Calculated properties

Compound  Symmetry  Case  Method  Remark  Result  experimental value
cubic Ca$_{6}$PtO$_{8}$  Fm$\bar{3}$m, No. 225  $\mathrm{Li_{i}}^{×}$ defect, cell size N$_{atoms}$ = 30  DFT-PBEsol  -  median optical transition energy E$_{med}$ 6.602 eV  -
Nb2GaC  R-3m  neutral Nb-on-Ga antisite, 28-atom cell, from the pure elements  DFT-PBEsol  -  formation enthalpy 0.18 eV  -
BaCuCrTeS2  P21/m  -  DFT-HSE06  doubtful: it includes the strain energy of another functional's geometry  enthalpy of formation -1.14 eV/atom  -
monoclinic Ti$_{10}$NiSnSb$_{4}$  C2, No. 5  $\mathrm{Ti_{Sb}}^{×}$ defect, cell size N$_{atoms}$ = 32  optPBE-vdW  -  density of states within about 0.4 eV of the Fermi energy 1.132 states/eV per atom  -
TiSnSe4  P2/c  -  MACE-MPA-0+D3(BJ) (machine-learned potential)  -  isotropic shear modulus μ (Hill approximation) 17.41 GPa; aggregate Young's modulus Y (VRH) 44.21 GPa; Poisson's ratio from the Hill-averaged bulk and shear moduli 0.269  -
beta-Y2Si2O7  C2/m  Cr substituting for Si, 25% Cr  DFT-r2SCAN  -  total spin moment m$_{s}$ of the cell 2 Bohr magnetons; maximum local spin moment 1.585 Bohr magnetons  -
monoclinic AgTeI  C2/m, No. 12  -  DFT-r2SCAN  doubtful  m$_{e}$* 0.25 m_0  -
orthorhombic Ti$_{6}$AuGa$_{5}$ (001) surface  Immm, No. 71  thickness t = 11.8 Å  r2SCAN+SOC  -  density of states within about 0.2 eV of the Fermi energy 0.828 states/eV per atom  -
Ti2Ni9Zn  P4/mmm  neutral Ni-on-Zn antisite, 48-atom cell, from the pure elements  DFT-PBEsol  -  formation enthalpy 0.92 eV  -
trigonal Co$_{2}$PtCu$_{4}$Al$_{3}$  P3m1, No. 156  $\mathrm{Zn_{Cu}}$ defect (site 4 of 4), sublattice concentration 1/12  PBEsol+DMFT  -  largest lasting magnetic moment of any d shell in the paramagnetic regime 0.852 Bohr magnetons; instantaneous d-shell moment (maximum over sites) 1.544 Bohr magnetons  -
hexagonal ordered ScTe$_{0.5}$Se$_{0.5}$  P6$_{3}$/mmc, No. 194  -  DFT (LDA)  -  density of states within about 0.4 eV of the Fermi energy 0.484 states/eV per atom  -
tetragonal AgAl$_{7}$  P4/mmm, No. 123  $\mathrm{V_{Ag}}^{×}$ defect, supercell of 32 atoms, under aluminum-rich conditions  DFT-r2SCAN  -  formation enthalpy 0.74 eV  -
orthorhombic Ca$_{3}$FeN$_{3}$ (001) surface  Cmcm, No. 63  thickness t = 9.9 Å  DFT-HSE06  doubtful: it includes the strain energy of another functional's geometry  surface energy σ 0.93 J m-2  -
monoclinic Ni$_{3}$CuSn$_{3}$ (010) surface  Cm, No. 8  thickness t = 4.0 Å  DFT-HSE06  -  E$_{vac}$ − E$_{F}$ 4.63 eV  -
monoclinic Li$_{2}$H$_{8}$AsPC$_{2}$O$_{6}$  P2$_{1}$, No. 4  -  DFT-PBEsol  doubtful: it includes the strain energy of another functional's geometry  ΔE$_{mix}$ vs. P21/c LiH$_{4}$PCO$_{3}$ and P21/c LiH$_{4}$AsCO$_{3}$ 0.706 meV per atom  -
GeSc2Te4  I-4m2  -  DFT-r2SCAN  -  V/N 29.2 Å³ per atom  -
monoclinic H$_{2}$MnPCO$_{6}$  C2/m, No. 12  $\mathrm{As_{P}}$ defect, sublattice concentration 1/4  HISS  -  computed maximum gap around the Fermi energy 5.346 eV; computed E$_{gap}$ (HOMO-LUMO) 5.346 eV; total spin moment m$_{s}$ of the cell 20 Bohr magnetons; maximum local spin moment 4.489 Bohr magnetons  -
anatase TiO2  I41/amd  (101) surface, 3.5 Å film  DFT-HSE06  -  computed E$_{gap}$ 4.83 eV  bulk TiO2 (anatase, I41/amd): band gap 3.14 eV (powder, single-beam photoacoustic spectroscopy)
C15 NbCo$_{2}$  -  $\mathrm{Ga_{Co}}$ defect, sublattice concentration 1/16  rMS-RPBEl  -  density of states within about 0.4 eV of the Fermi energy 1.364 states/eV per atom  -
trigonal ordered Cs$_{0.5}$K$_{0.5}$CdSb  P$\bar{3}$m1, No. 164  $\mathrm{Sb_{Cd}}^{×}$ defect, cell size N$_{atoms}$ = 24  DFT-r2SCAN  doubtful: the moment doesn't fit the electron count, so bands are partly filled on this k-mesh  total spin moment m$_{s}$ of the cell 0.667 Bohr magnetons; maximum local spin moment 0.183 Bohr magnetons  -
orthorhombic Al$_{2}$NP (110) surface  Pmc2$_{1}$, No. 26  thickness t = 15.1 Å  DFT-r2SCAN  -  surface energy σ 0.93 J m-2  -
Ni3P  Cmcm  (001) surface, 6.6 Å film  HISS  -  density of states within about 0.2 eV of the Fermi energy 0.320 states/eV per atom  -
orthorhombic ordered Rb$_{0.8}$K$_{0.2}$F  Immm, No. 71  $\mathrm{K_{i}}^{×}$ defect, 30-atom supercell, referenced to the pure elements  r2SCAN+D3(BJ)-ATM  doubtful: it includes the strain energy of another functional's geometry  formation enthalpy 2.97 eV  -
quadruple perovskite LaFe$_{4}$Cu$_{3}$O$_{12}$  -  -  BEEF-vdW  -  density of states within about 0.4 eV of the Fermi energy 0.526 states/eV per atom; degree of spin polarisation around E$_{F}$ -31.65 %; maximum local spin moment 2.731 Bohr magnetons  ordered moment 4 μB (for Fe, 50 K, neutron powder diffraction)
Ti2SbTe2  R-3m  sheet, 3 layers  rVV10  -  density of states within about 0.2 eV of the Fermi energy 0.737 states/eV per atom  -
monoclinic MoInO$_{4}$  P2$_{1}$/c, No. 14  -  PBEsol+DMFT  -  largest lasting magnetic moment of any d shell in the paramagnetic regime 0.543 Bohr magnetons; instantaneous d-shell moment (maximum over sites) 1.645 Bohr magnetons; mass enhancement factor 1.642  -
monoclinic Ba$_{2}$Zr$_{3}$O$_{8}$  C2/m, No. 12  -  DFT-r2SCAN  -  enthalpy of formation -3.54 eV/atom  -
monoclinic ordered Sn$_{0.4}$Si$_{0.1}$Ge$_{0.5}$  Cm, No. 8  -  DFT-HSE06  -  density of states within about 0.4 eV of the Fermi energy 0.031 states/eV per atom  -
monoclinic Rb$_{2}$MgZn$_{2}$Se$_{4}$  C2/m, No. 12  $\mathrm{Cu_{Mg}}$ defect, sublattice concentration 1/4  DFT-r2SCAN  -  total spin moment m$_{s}$ of the cell 1 Bohr magnetons; maximum local spin moment 0.359 Bohr magnetons  -
D022 TiAl$_{3}$  -  $\mathrm{Sb_{Ti}}$ defect, 20% Sb doping  PBEsol+DMFT  -  largest lasting magnetic moment of any d shell in the paramagnetic regime 0.122 Bohr magnetons; instantaneous d-shell moment (maximum over sites) 1.669 Bohr magnetons  -
monoclinic ordered Zr$_{0.5}$Ti$_{0.5}$Se$_{2}$  P2/m, No. 10  $\mathrm{W_{Ti}}$ defect, sublattice concentration 1/4  DFT-r2SCAN  doubtful: it includes the strain energy of another functional's geometry  substitution energy E$_{sub}$ 3.54 eV  -
orthorhombic Hf$_{3}$CoPt$_{2}$Ge$_{3}$  Amm2, No. 38  -  DFT-r2SCAN  -  theoretical density 13.74 g/cc; mean NN distance 2.534 Å; lattice parameter along the a axis 3.886 Å; cell parameter along the b axis 11.63 Å; unit-cell parameter c 6.428 Å; mean nearest-neighbour (NN) distance of platinum for a coordination number of 12 2.863 Å  -